Simulation summary

| formula | space group | system | functional | V/N [Å^3/atom] | measured |
|---|---|---|---|---|---|
| Bi3SbTe6 | R3m | -2% biaxial strain in the (0001) plane | PET-MAD-S 1.6+D3(BJ) (machine-learned potential) | 34 | - |
| ordered SnS0.5Se1.5 | P-3m1 | - | PET-OMat-S+D3(BJ) (machine-learned potential) | 25 | - |
| HfVW | Imma | - | GGA-PBE | 17 | - |
| CV2 | P-3m1 | - | GGA-PBEsol | 11 | CV2 (Pbcn): volume 10.99 Å³/atom (diffraction) |
| KAgH2O2 | Amm2 | at 6 GPa | GGA-PBE | 12 | - |
| ordered PbS0.25Se0.75 | Pmm2 | started as Pm | GFN1-xTB (tight binding) | 26 | - |
| perovskite potassium magnesium trifluoride | - | - | WC | 13 | volume 12.67 Å³/atom (diffraction) |
| CsCl-type HfOs | - | -1% biaxial strain in the (111) plane | GGA-PBE | 17 | unstrained HfOs (Pm-3m): volume 16.99 Å³/atom (diffraction) |
| AgCuBr2 | P3m1 | +1% biaxial strain in the (0001) plane | GFN1-xTB (tight binding) | 28 | - |
| ordered In0.75Ga0.25Se | I422 | at 0.5 GPa | PET-OMat-S (machine-learned potential) | 27 | - |
| Mg2Zn2SeTe3 | Fmm2 | - | PET-OMAD-S (machine-learned potential) | 29 | - |
| Ti3MoSi3Ge | Pmm2 | +2.4% biaxial strain in the (001) plane | PET-MAD-S 1.6 (machine-learned potential) | 15 | - |